{"compound": "rock-salt NiO", "method": "optB86b-vdW", "K0 [GPa]": 208, "experiment": "bulk modulus = 199 GPa (halite, static compression)"}
{"compound": "NaV2O5", "space_group": "#59", "system": "structure from r2SCAN with a Hubbard U correction", "method": "PBEsol+U", "remark": "on the structure from r²SCAN+U", "electronic part of the relative permittivity (εel)": 8.39, "experiment": "electronic permittivity = 4.9 (single crystal, along a, 300 K, oscillator fit to infrared reflectivity)"}